1. monoclinic GdRbS4Si (P21): PBE+U net moment 1.0 μB/atom
2. tetragonal Al8LuV4 (I4/mmm): DFT (PBE) net moment 0.0 μB/atom
3. rhombohedral BiFeLaO6Sc (R3), +2.4% biaxial strain in the (0001) plane: DFT (PBEsol) net moment 0.5 μB/atom
4. cubic CoTa (Pm-3m): r2SCAN meta-GGA (remark: not the ground state) net moment 0.9 μB/atom
5. monoclinic FeGe3O8Rb (C2): r2SCAN meta-GGA net moment 0.0 μB/atom
6. orthorhombic O6Pb2SbV (Amm2): DFT-LDA (remark: doubtful: the run may have ended in a false, metastable or unconverged electronic or spin state) net moment 0.2 μB/atom
7. hexagonal Fe3Te3Tl (P63/m), +2.4% uniaxial strain along [0001], other dimensions held: DFT (PBE) net moment 0.9 μB/atom
8. orthorhombic MnMoN (F222): DFT (PBE) net moment 0.7 μB/atom
9. cubic FePd (Pm-3m), on the lattice of CoFe: MS2 net moment 1.6 μB/atom; vs measured: unstrained Fe0.5Pd0.5 (alloy, Fm-3m): saturation moment per atom 1.586 μB
10. orthorhombic CoMnNi2 (Pmmm), -0.8% biaxial strain in the (001) plane: r2SCAN meta-GGA (remark: not the ground state) net moment 1.7 μB/atom
11. monoclinic F5LiV (C2/c), spins ferromagnetic: DFT (PBEsol) net moment 0.1 μB/atom
12. cubic CrSi2 (Fm-3m): PW91 net moment 0.8 μB/atom